DFT results

## InAuSe2 (space group I-42m, tetragonal)
r²SCAN results
bulk modulus K: 23 GPa

## Re3Ti (space group P4/mmm, tetragonal)
r²SCAN results
mean atomic volume: 14.8 Å^3/atom

## Ta2S (space group P4/nmm, tetragonal)
r2SCAN+rVV10 results
bulk modulus K: 105 GPa

## Bi4As2Te3 (space group P-3m1)
rev-vdW-DF2 results
mean atomic volume: 31.3 Å^3/atom

## GdSb2O4I (space group P21/c)
r²SCAN results
remark: the magnetic order is undecided
largest atom-resolved magnetic moment: 6.86 Bohr magnetons
μ_0M_s: 0.00 T
magnetic energy difference ΔE = E_other − EFM (lowest-energy other order): -1 meV per magnetic atom

## MoTaN2 (space group Pmmn, orthorhombic)
r²SCAN results
bulk modulus K: 354 GPa

## ordered Mg0.4Cd0.6Se (space group I-4m2, tetragonal), Si-for-Se substitution
the study of a defect (r2SCAN+rVV10, against HSE06's band edges, with one trapped carrier's self-interaction removed) results
defect formation enthalpy at mid-gap EF under the growth conditions most favourable to the defect: 2.71 eV

## Cu3SbSe4 (space group I-42m)
r²SCAN results
energy cost of the most favourable interchange of two atoms of different species: 1.40 eV

## (312)-oriented SnHgCuAgTe4 surface (space group I-4, tetragonal)
r²SCAN results
γ_surf: 0.34 J/m^2

## quartz (silica) (space group P3121, trigonal), neutral O vacancy defect, under oxygen-rich conditions
r²SCAN results
E_form: 5.61 eV

## NpSc2O6 (space group P321, trigonal)
r²SCAN results
theoretical density: 6.16 g/cm^3
signed distance to the hull of all other phases (positive above): 39 meV/atom
crystal binding energy relative to isolated atoms: 6.74 eV/atom

## SnRa3O4 (space group Pmn21, orthorhombic)
HSE06 results
computed band-gap energy: 3.10 eV

## Zn7Be8RuS16 (space group P1)
r²SCAN results
theoretical density: 3.49 g/cm^3
signed distance to the hull of all other phases (positive above): 127 meV/atom
crystal binding energy relative to isolated atoms: 3.88 eV/atom

## CdP2 (space group Pna21)
a fit to the RPA's screening (on r2SCAN's bands) results
reciprocal screening length: 1.22 Å⁻¹

## Hg2SiO4 (space group Fddd, orthorhombic), scheme: MBD-FI, parts: layers
HSE06+MBD-FI (on r2SCAN+D4's structures) results
interlayer binding energy (HSE06+MBD-FI): 39.0 meV Å⁻²

## SnAl2O5 (space group Cmcm, orthorhombic)
r²SCAN results
theoretical density: 4.79 g/cm^3
signed distance to the hull of all other phases (positive above): 98 meV/atom
crystal binding energy relative to isolated atoms: 5.75 eV/atom

## Sr2BN2I (space group P21/m, monoclinic)
r²SCAN results
mean atomic volume: 24.1 Å^3/atom
experimental value: volume 23.97 Å³/atom (diffraction)

## Al7BN8 (space group Cm, monoclinic), Mg interstitial defect
the study of a defect (r2SCAN, against HSE06's band edges) results
defect formation enthalpy at mid-gap EF under the growth conditions most favourable to the defect: 2.40 eV
interstitial formation energy at mid-gap (elemental reference): 2.40 eV

## barium metaniobate (BaNb2O6) (space group Pbam, orthorhombic)
HSE06 results
computed minimum direct band gap: 4.73 eV
computed E_gap with SO coupling: 4.14 eV
theoretical density: 5.60 g/cm^3
signed distance to the hull of all other phases (positive above): -52 meV/atom
experimental value: BaNb2O6 (C2221): band gap 3.84 eV (powder, diffuse reflectance), band gap 3.77 eV (powder, diffuse reflectance); BaNb2O6 (orthorhombic): density 5.44 g/cm³ (298 K)

## manganese selenate (MnSeO4) (space group Pnma, orthorhombic)
r2SCAN+U+rVV10 results
mean atomic volume: 13.3 Å^3/atom
experimental value: volume 13.39 Å³/atom (diffraction)

## Sc5Si3 (space group P63/mcm)
r2SCAN+rVV10 results
rigidity modulus: 78 GPa
tensile modulus: 184 GPa

## (11-20)-oriented Nb4Ti3Ba8O24 surface (space group P3m1, trigonal)
band alignment (HSE06, as a correction to r2SCAN+rVV10) results
remark: a learned potential puts a cut that couldn't be used 0.31 J/m² lower
HSE06 minimum band offset relative to rutile TiO2: -1.30 eV
HSE06 valence band offset Ev(rutile TiO2) − Ev(material): -1.30 eV
HSE06 conduction band offset at the most stable surface relative to rutile TiO2: 1.48 eV

## Sr2Zn3O5 (space group Immm)
HSEsol results
computed minimum direct band gap: 2.45 eV
theoretical density: 5.97 g/cm^3

## ordered Mg0.125Cd0.875O (space group Cm, monoclinic)
HSEsol results
net magnetic moment μ: 0.00 Bohr magnetons per atom